First-principles data

## hcp Ag (space group P63/mmc)
LDA results
volume: 16.4 Å^3/atom
expt.: volume = 17.81 Å³/atom (diffraction)

## monoclinic Cs$_{2}$AuCuTe$_{2}$ (space group C2/m)
HSE06 results
volume: 45.1 Å^3/atom

## tetragonal Fe$_{2}$CuCo$_{2}$NiCdGa (space group P-4m2), 2/2 superlattice
SevenNet-l3i5 (machine-learned potential) results
volume: 12.7 Å^3/atom

## LaPtGaN (space group P4/nmm)
BEEF-vdW results
volume: 18.2 Å^3/atom

## cubic NbCoSi (space group F-43m)
PBEsol results
volume: 14.4 Å^3/atom

## trigonal YLuH$_{2}$ClI$_{3}$ (space group P3m1), 1/1 superlattice
MACE-MPA-0+D3(BJ) (machine-learned potential) results
volume: 23.8 Å^3/atom

## tetragonal Ba$_{2}$Pt$_{2}$InSnGe$_{4}$ (space group P4mm), 1/1 superlattice
LDA results
volume: 22.3 Å^3/atom

## Mg4PdPtCu6 (space group R-3m), 1 + 1 superlattice
MACE-MPA-0 (machine-learned potential) results
volume: 15.1 Å^3/atom

## tetragonal ordered ReAl0.5Ga0.5Si (space group P4mm, No. 99), m/n superlattice, m = 1, n = 1
PET-OMAD-S (machine-learned potential) results
volume: 13.5 Å^3/atom

## monoclinic Cs$_{2}$AuCuSe$_{2}$ (space group C2/m)
HSE06 results
volume: 39.5 Å^3/atom

## cubic AlCo$_{2}$ (space group Fd-3m)
PET-OMat-S (machine-learned potential) results
volume: 12.2 Å^3/atom

## monoclinic Ti$_{2}$SiGe (space group P2$_{1}$/c), 2/2 superlattice
MACE-MPA-0 (machine-learned potential) results
volume: 15.4 Å^3/atom

## trigonal VTe$_{2}$ (space group P-3m1)
rVV10 results
volume: 26.7 Å^3/atom
expt.: VTe2 (C2/m): volume = 24.47 Å³/atom (diffraction)

## tetragonal MgSiAsP (space group P-4), 2/2 superlattice
PET-MAD-S 1.6 (machine-learned potential) results
volume: 22.2 Å^3/atom

## ZrSeS (space group R3m), 4 + 4 superlattice
r2SCAN+rVV10 results
volume: 24.5 Å^3/atom

## LaPdGe2Si (space group I4mm)
r²SCAN results
volume: 19.6 Å^3/atom